| Formula | Space group | Case | experimental value | Theory | Remark | Result |
|---|---|---|---|---|---|---|
| TiTa2W3 | P2/m | (1 0 0)-oriented surface, film thickness 5.6 Å | - | PBE | - | mean distance to the closest neighbouring atom 2.615 Å; geometric slab thickness excluding atomic radii 4.224 Å; separation of the closest pair of atoms 2.495 Å |
| NiCu5 | C2/m | - | - | SevenNet-0 (machine-learned potential) | - | cell volume per atom 11.6 A^3/atom |
| Zn2GeS4 | I-42m | (101) surface, 4.7 Å film | - | PBE | - | EA 3.40 eV |
| GaAlAsSb | Pmm2 | Ti substituting for Al, under -3% of biaxial strain in the (001) plane ({001} on the underlying tetragonal axes), 25% Ti | - | PW91 | - | net magnetic moment of the simulation cell (spin only) 0.908 Bohr magnetons; maximum spin magnetic moment on a single atom 0.671 Bohr magnetons |
| iron selenide | - | As incorporated on the Se sublattice in a sheet, 5.56% As substitution | - | PBEsol | doubtful | density of states N(E) averaged over approximately E_F ± 0.4 eV 0.795 states/eV per atom |
| Ca2MgP2O8 | R-3m | - | - | revTPSS | - | ΔH_f -2.73 eV per atom |
| In3Se2S | Cm | - | - | r²SCAN+D3(BJ) | - | cell parameter a 20.63 Å; b-axis lattice constant 3.974 Å; c 8.658 Å; volumetric mass density 5.186 g/cc; mean distance to the closest neighbouring atom 2.594 Å; cell angle beta (conventional cell) 105.4 ° |
| layered LiTiO2 | - | (11-20)-oriented surface, film thickness 5.8 Å | - | PBEsol | - | density of states N(E) averaged over approximately E_F ± 0.2 eV 0.351 states/eV per atom |
| hP12-tungsten diboride | - | neutral missing W atom, 48 atoms per supercell | - | r²SCAN+rVV10 | - | density of states N(E) averaged over approximately E_F ± 0.4 eV 0.254 states/eV per atom |
| Sn3GeO8 | Cmmm | neutral missing Sn atom (site 2 of 2), 24 atoms per supercell | - | PBE | - | net magnetic moment of the simulation cell (spin only) 4 Bohr magnetons; maximum spin magnetic moment on a single atom 0.474 Bohr magnetons |
| rocksalt tin telluride | Fm-3m | (0 0 1)-oriented surface, film thickness 12.6 Å | - | PBE | doubtful: it includes the strain energy of another functional's geometry | surface energy per unit area 0.13 J/m2 |
| La2O3 | P-3m1 | neutral La interstitial, under -1% of biaxial strain in the (0001) plane, 30-atom cell, La-rich | - | PBE | doubtful: it includes the strain energy of another functional's geometry | formation energy E_f 6.45 eV |
| TiGaCl6 | R3 | - | - | PBEsol | - | maximum spin magnetic moment on a single atom 0.615 Bohr magnetons |
| rhombohedral molybdenum disulfide | - | 2D sheet, 2-layer-thick film | MoS2 (2H monolayer, P63/mmc): ionisation energy = 6.02 eV (monolayer, UPS) | LDA | doubtful | VBM depth below vacuum 5.63 eV |
| CdHg3Se4 | P-42m | neutral Cd interstitial, referenced to the elemental phases, 32 atoms per supercell, biaxial ε_∥ = -0.5% in (001) | - | PET-MAD-S 1.6 (machine-learned potential) | - | formation energy E_f 0.63 eV |
| CaCrF4 | I4/mcm | neutral missing F atom, 24 atoms per supercell | - | LDA | - | net magnetic moment of the simulation cell (spin only) 17 Bohr magnetons; maximum spin magnetic moment on a single atom 4.641 Bohr magnetons |
| Sr2PdO3 | Immm | (0 1 0)-oriented surface, film thickness 7.9 Å | - | PBEsol | - | VBM depth below vacuum 3.37 eV |
| Mg2Zn2S3Se | Amm2 | - | - | PBEsol | doubtful: it includes the strain energy of another functional's geometry | ΔH_f -1.05 eV per atom |
| ZrTi3 | P63/mmc | (0001) surface, 9.4 Å film | - | PBE | doubtful: it includes the strain energy of another functional's geometry | surface energy per unit area 1.82 J/m2 |
| moncheite (platinum ditelluride) | - | (10-10)-oriented surface, film thickness 14.0 Å | - | PBEsol | - | density of states N(E) averaged over approximately E_F ± 0.2 eV 0.392 states/eV per atom |
| rutile MgF2 | P42/mnm | Sb substituting for Mg, under +1.5% of biaxial strain in the (001) plane, 1 in 8 | - | LDA | - | net magnetic moment of the simulation cell (spin only) 1 Bohr magnetons; maximum spin magnetic moment on a single atom 0.338 Bohr magnetons |
| yttrium niobate | P2_1 | (1 0 0)-oriented surface, film thickness 10.2 Å | - | PBEsol | - | mean distance to the closest neighbouring atom 1.986 Å; geometric slab thickness excluding atomic radii 9.592 Å; separation of the closest pair of atoms 1.816 Å |
| In2GaAlO6 | P-6m2 | neutral missing In atom, 30 atoms per supercell | - | PBE | - | computed width of the largest electronic gap close to E_F 1.696 eV; computed energy gap between occupied and unoccupied states 0.000 eV |
| AgP2VSe6 | C2 | - | saturation moment per atom = 0.15 μB (isothermal magnetization) | rev-vdW-DF2 | - | magnetization M 0.20 μB per atom |
| Ga2Al2As3Sb | R3m | (11-20)-oriented surface, film thickness 4.2 Å | - | PBE | - | mean distance to the closest neighbouring atom 2.457 Å; geometric slab thickness excluding atomic radii 3.040 Å; separation of the closest pair of atoms 2.419 Å |
| NaLi2Ag2F5 | Imm2 | - | - | PBE | - | cell volume per atom 12.8 A^3/atom |
| TiIrBr6 | C2/c | - | - | vdW-DF-cx | - | computed E_g 0.00 eV |
| Ta3CN2 | Amm2 | - | - | PBEsol | - | ΔH_f -1.02 eV per atom |
| La3ThZn2 | Fmm2 | - | - | r2SCAN | - | ΔH_f -0.16 eV per atom |
| NbSiAs | P4/nmm | (1 0 0)-oriented surface, film thickness 8.7 Å | - | PBEsol | - | work function 4.60 eV |
| WMoSi4 | P4/mmm | (110) surface, 9.0 Å film | - | optB88-vdW | doubtful: it includes the strain energy of another functional's geometry | surface energy per unit area 2.31 J/m2 |
| In2NAs | P3m1 | (11-20)-oriented surface, film thickness 5.9 Å | - | PBE | - | EA 4.61 eV |